{"compound": "InAl3P2As2", "space_group": "R3m", "system": "at 4 GPa", "method": "r²SCAN", "mean electron effective mass [m_e]": 0.33}
{"compound": "Au₃In₃Zr₂", "space_group": "Amm2", "method": "GGA-PBEsol", "density of states within about 0.2 eV of the Fermi level [states/eV per atom]": 0.539}
{"compound": "AlInO₃", "space_group": "R3̄c", "method": "PBE0@PBE", "calculated smallest direct gap [eV]": 4.181}
{"compound": "C₂TiV", "space_group": "R3̄m", "method": "r²SCAN", "volume [Å³/atom]": 9}
{"compound": "C14 TiZn2", "space_group": "P63/mmc", "system": "+3% biaxial strain in the (0001) plane", "method": "GGA-PBEsol", "calculated band gap [eV]": 0.0}
{"compound": "Bi₃Pt₂Sb", "space_group": "P2₁", "method": "GGA-PBE", "density of states within about 0.4 eV of the Fermi level [states/eV per atom]": 0.324}
{"compound": "AlAsInN", "space_group": "Pmm2", "system": "+1.5% biaxial strain parallel to (001)", "method": "LAK", "remark": "doubtful: the k-mesh, or the interpolation on it, may be too coarse", "density of states within about 0.2 eV of the Fermi level [states/eV per atom]": 0.238}
{"compound": "Cd₃Mg₄O₇", "space_group": "Imm2", "method": "GGA-PBEsol", "formation energy [eV/atom]": -1.9}
{"compound": "AgCoCu₂", "space_group": "P4/mmm", "method": "r2SCAN+rVV10", "density of states within about 0.2 eV of the Fermi level [states/eV per atom]": 0.418, "spin polarisation near the Fermi level [%]": -44.00, "largest spin moment on one atom [μB]": 1.926}
{"compound": "ordered Sn₀.₅Si₀.₅O₂", "space_group": "I4̄", "system": "+1% biaxial strain parallel to (110)", "method": "GGA-PBEsol", "remark": "doubtful", "hole mass (harmonic mean over directions) [m_e]": 4.757}
{"compound": "ordered Ge₀.₅Si₀.₅O₂", "space_group": "P2₁", "system": "-3.6% biaxial strain parallel to (100)", "method": "TPSS", "calculated band gap [eV]": 4.1}
{"compound": "GeSi7", "space_group": "R3m", "system": "+1.6% biaxial strain in the (0001) plane", "method": "PET-OMat-S (machine-learned potential)", "volume [Å³/atom]": 21}
{"compound": "ordered In₀.₇₅Ga₀.₂₅Bi", "space_group": "Cm", "method": "r2SCAN+rVV10", "calculated band gap [eV]": 0.0}
{"compound": "ordered In₀.₅Al₀.₅Sb", "space_group": "P4̄m2", "system": "+0.8% strain applied along the [001] axis", "method": "PET-MAD-S 1.6+D3(BJ) (machine-learned potential)", "lowest optical phonon at the zone centre (negative if imaginary) [cm⁻¹]": 46.15}
{"compound": "Cl₉Rb₃Sb₂", "space_group": "P321", "method": "PBE0@PBE", "calculated band gap [eV]": 3.6}
{"compound": "CdMgO₄Zn₂", "space_group": "Amm2", "system": "+0.75% strain applied along the [010] axis", "method": "GGA-PBE", "lowest optical phonon at the zone centre (negative if imaginary) [cm⁻¹]": 56.25}
{"compound": "MgZn3O4", "space_group": "Amm2", "system": "+0.75% uniaxial strain along [001]", "method": "GGA-PBE", "lattice constant a [Å]": 3.285, "lattice constant b [Å]": 7.917, "lattice constant c [Å]": 7.963, "density [g/cm³]": 4.561, "mean distance to the nearest neighbour [Å]": 1.972, "shortest distance from O to its first shell of neighbours [Å]": 1.965}
{"compound": "ordered Al₀.₅In₀.₅N", "space_group": "Pm", "system": "Pm ordered phase, 56% dissimilar pairs", "method": "GGA-PBE", "remark": "doubtful: it includes the strain energy of another functional's geometry", "formation energy [eV/atom]": -0.3}
{"compound": "Zn3SeTe2", "space_group": "Imm2", "method": "HSE", "calculated band gap [eV]": 2.1}
{"compound": "ScGa2AlO6", "space_group": "R3", "method": "MACE-MPA-0 (machine-learned potential)", "elastic constant C44 [GPa]": 77.87}
{"compound": "w-AlN", "observed": "electronic permittivity 4.6", "method": "r2SCAN+D3(BJ)", "lowest optical phonon at the zone centre (negative if imaginary) [cm⁻¹]": 249.6, "mean electronic relative permittivity": 4.186}
{"compound": "C₄Cd₃FeO₁₂", "space_group": "P1̄", "method": "r²SCAN", "net magnetic moment [μB/atom]": 0.2}
{"compound": "In2CS", "space_group": "R3m", "method": "GGA-PBEsol", "volume [Å³/atom]": 21}
{"compound": "cubic diamond (C)", "system": "+3% (110) biaxial strain, out-of-plane dimension fixed", "observed": "unstrained C (diamond, Fd-3m): highest zone-centre phonon 1333 cm⁻¹ (single crystal, confocal micro-Raman)", "method": "GFN1-xTB (tight binding)", "remark": "without LO-TO splitting", "highest zone-center phonon frequency [cm-1]": 1276}
{"compound": "AgO₄VZn", "space_group": "P4₁22", "method": "PBE+U", "lattice constant a [Å]": 6.308, "lattice constant c [Å]": 8.423}
{"compound": "Mn5SbO12", "space_group": "C2/m", "system": "+2.4% biaxial strain in the (001) plane", "method": "PBE+D3(BJ)", "lattice constant a [Å]": 5.220, "lattice constant b [Å]": 9.042, "lattice constant c [Å]": 9.042, "density [g/cm³]": 4.666, "mean distance to the nearest neighbour [Å]": 1.962, "shortest distance from O to its first shell of neighbours [Å]": 1.952}
{"compound": "CuPt-ordered In₀.₅Ga₀.₅Sb", "space_group": "R3m", "system": "-1.5% biaxial strain parallel to (0001)", "method": "PET-OMat-S (machine-learned potential)", "remark": "without LO-TO splitting", "highest zone-center phonon frequency [cm-1]": 197}
{"compound": "NbSi₄W", "space_group": "C2/m", "system": "+0.75% strain applied along the [010] axis", "method": "PET-OMAD-S (machine-learned potential)", "energy relative to the unstrained cell [meV/atom]": 0.646, "uniaxial stress, positive in tension [GPa]": 1.938}
{"compound": "NaNbO₃", "space_group": "R3m", "observed": "NaNbO3 (Pbcm): band gap 3.4 eV (approximate typical value)", "method": "GW (G₀W₀@PBE)", "calculated band gap [eV]": 3.6}
{"compound": "Cd2AsI", "space_group": "R3m", "method": "GGA-PBE", "volume [Å³/atom]": 36}
{"compound": "HgTeTl", "space_group": "Pnma", "method": "PET-MAD-S 1.6 (machine-learned potential)", "remark": "doubtful: it relaxed to a cell whose proportions differ from the given one's by over 8%; without LO-TO splitting", "highest zone-center phonon frequency [cm-1]": 92}
{"compound": "VReS4", "system": "sheet", "method": "PBEsol+SOC", "ionization energy [eV]": 5.7}